Computed values

We ran r2SCAN on CsLaNi3Hf2Te6 [P31m] and found that its net magnetic moment is 0.00 μB per atom.

When ordered ZnSe0.25S0.75 [P-43m, #215] is calculated with HSE06, the formation energy is -0.94 eV per atom.

We ran r2SCAN on Ti5Si3 [I4/mcm] and found that its volume is 15.4 Å³ per atom. In the lab, Ti5Si3 (P63/mcm) shows a volume of 15.57 Å³/atom (diffraction).

When InGe2Te4 [R-3m] is calculated with rVV10, the volume is 30.4 Å³ per atom.

We ran r2SCAN on TiYSbO6 [P312, #149] and found that its formation energy is -2.84 eV per atom.

We ran r2SCAN+rVV10 on ordered K0.5Na0.5Cu3S2 [R-3m, #166] and found that its formation energy is -0.50 eV per atom.

When Mg3Hf5N8 [R-3m] is calculated with r2SCAN, the width of the clear window above the lowest plasmon is 1.27 eV, the width of the hyperbolic range of photon energy is 0.00 eV, the chroma C* is 32, the lightness L* is 30, the redness a* is 20 and the yellowness b* is -25.

We ran r2SCAN on CoFeGd [Imma, #74] and found that its formation energy is -0.08 eV per atom.

We ran r2SCAN on TiZnDy6O12 [Cm, #8] and found that its density is 7.99 g/cm³ and its energy above competing phases is 26 meV/atom.

We ran HSE06 on FeMnBi2O6 [P1, #1] (wavelength: 193) and found that its refractive index at 193 nm on HSE06's bands is 2.59 and its birefringence at 193 nm on HSE06's bands is 0.188.

We ran r2SCAN on Cu3Au-type Pt3Hf and found that its density is 19.72 g/cm³, its energy above competing phases is -143 meV/atom, its cohesive energy is 7.00 eV/atom and its states at Fermi level is 0.05 per eV per atom.

We ran phonons at Γ and the response to a field (r2SCAN) on HgCu2SiTe4 [Pmn21, #31] and found that its static permittivity, as AMSET was given it is 15.5 and its polar phonon's effective energy is 11 meV.